DFT results

[r2SCAN] tetragonal HfGeO₄ [#113]: electron effective mass = 0.47 electron masses
[MACE-MPA-0 (machine-learned potential)] hexagonal ReFeAs [#189]: volume = 13 Å³ per atom
[PBEsol] CuZnO2 [P3m1]: lowest optical phonon at the zone centre (negative if imaginary) = 32.29 cm⁻¹
[LDA] monoclinic W₄S₃Se₄Te [#8]: calculated band gap = 0.9 eV
[PBE] HfZrO4 [Pc], +2.4% uniaxial strain along [010] (remark: doubtful): electron effective mass = 2.21 electron masses
[PBEsol] tetragonal MoTi₃NbN₅ [#107]: density of states within about 0.2 eV of the Fermi level = 0.466 states/eV per atom
[MACE-MPA-0 (machine-learned potential)] tetragonal ScGaN₂ [#123]: formation energy = -0.9 eV per atom
[r2SCAN] BN [Fm-3m] (remark: doubtful: it includes the strain energy of another functional's geometry): formation energy = 0.6 eV per atom; vs observed: BN (hexagonal (graphite-like), P63/mmc): formation enthalpy = -254 kJ/mol, or -1.32 eV/atom
[r2SCAN] orthorhombic NiFeTiO₅ [#38] (remark: doubtful: it includes the strain energy of another functional's geometry): formation energy = -2.0 eV per atom
[PBEsol] hexagonal Ge₃Hf₃N₈ [#174], biaxial ε∥ = +1%, (0001) plane: volume = 15 Å³ per atom
[PBE] trigonal Pd₃Ni₅Ge₂Si₂ [#156] (remark: doubtful: it includes the strain energy of another functional's geometry): formation energy = -0.4 eV per atom
[PBEsol] tetragonal CoF₂ [#136], biaxial ε∥ = -1.6%, (001) plane (remark: doubtful): lowest optical phonon at the zone centre (negative if imaginary) = 64.70 cm⁻¹
[TPSS] fluorite-type SiO₂ [#225] (remark: doubtful: it includes the strain energy of another functional's geometry): energy relative to the P3221 structure = 1204 meV/atom
[r2SCAN] tetragonal LaAuAl₃ [#107]: density of states within about 0.2 eV of the Fermi level = 0.241 states/eV per atom
[PBEsol] tetragonal KLaCd₂O₄ [#123], +1% uniaxial strain parallel to [100]: volume = 16 Å³ per atom
[PBEsol] orthorhombic Fe₂PtNi [#47]: lattice constant a = 2.609 Å, lattice constant b = 3.617 Å, lattice constant c = 5.148 Å, density = 12.49 g/cm³, mean distance to the nearest neighbour = 2.479 Å, shortest distance from Pt to its first shell of neighbours = 2.574 Å
[MACE-MPA-0 (machine-learned potential)] orthorhombic Nd₂CoO₄ [#69] (remark: not the ground state): volume = 13 Å³ per atom
[SevenNet-l3i5 (machine-learned potential)] hexagonal CoPdGe [#189]: elastic constant C44 = 51.78 GPa
[EAM (force field)] Fe2PtNi9 [Cmmm], +1.6% uniaxial strain along [100], other dimensions held: energy relative to the unstrained cell = 2.604 meV/atom, uniaxial stress, positive in tension = 4.545 GPa
[PBE] V2WMoS8 [P3m1] (remark: doubtful: it includes the strain energy of another functional's geometry): formation energy = -0.8 eV per atom
[PBEsol] monoclinic ZrGeO₄ [#12]: mean distance from the Ge site to its 6 nearest neighbours = 2.027 Å
[LDA] Cu3Al [Pmmn], -3% biaxial strain in the (001) plane: density of states within about 0.2 eV of the Fermi level = 0.279 states/eV per atom
[PBE] cubic CuAl₂ [#225], lattice fixed to that of AuAl₂: bulk modulus = 45 GPa; vs observed: unstrained CuAl2 (I4/mcm): bulk modulus = 117 GPa (powder, equation of state fit)
[HSEsol] ScInN2 [P3m1], at 5 GPa: calculated smallest direct gap = 2.586 eV